{"formula": "RbSbS2", "sg": "P-1", "experimental value": "RbSbS2 (P1): volume = 29.52 Å³/atom (diffraction)", "xc": "r2SCAN+rVV10", "volume [Å³/atom]": 29}
{"formula": "Sr2Ga2SiO7", "sg": "P21", "xc": "r2SCAN", "volume [Å³/atom]": 14}
{"formula": "RbCdScCl6", "sg": "P-31c", "xc": "r2SCAN+rVV10", "volume [Å³/atom]": 30}
{"formula": "Sr2NiSi", "sg": "Amm2", "xc": "r2SCAN", "volume [Å³/atom]": 27}
{"formula": "Sc3Rh2Zn", "sg": "P4/mmm", "xc": "r2SCAN", "volume [Å³/atom]": 17}
{"formula": "CaMnP2O7", "sg": "P-1", "experimental value": "volume = 11.81 Å³/atom (diffraction)", "xc": "r2SCAN+U", "volume [Å³/atom]": 12}
{"formula": "CoPdO3", "sg": "R-3", "xc": "r2SCAN+U", "volume [Å³/atom]": 11}
{"formula": "C16H18RuS2", "sg": "P-1", "xc": "r2SCAN+rVV10", "volume [Å³/atom]": 9}